PBE gives magnetite (Fe3O4) (Fd-3m) (biaxial ε_∥ = +2.4%, (001) plane) (remark: not the ground state) a largest on-site spin moment of 3.876 Bohr magnetons, a strain energy per atom of 5.481 meV/atom and a mean in-plane stress σ_∥ (positive = tensile) of 3.744 GPa. When unstrained Fe3O4 (Fd-3m) is measured, the ordered moment is 3.82 μB (single crystal, for Fe, 298 K, A (tetrahedral) site, 1.2% Ti, room temperature uncertain).
PBE+D3(BJ) gives tetragonal BiOBr (P4/nmm) (+0.8% biaxial strain in the (001) plane) a cell volume per atom of 21 Å³ per atom. As measured, unstrained BiOBr (P4/nmm) has a volume of 20.64 Å³/atom (diffraction).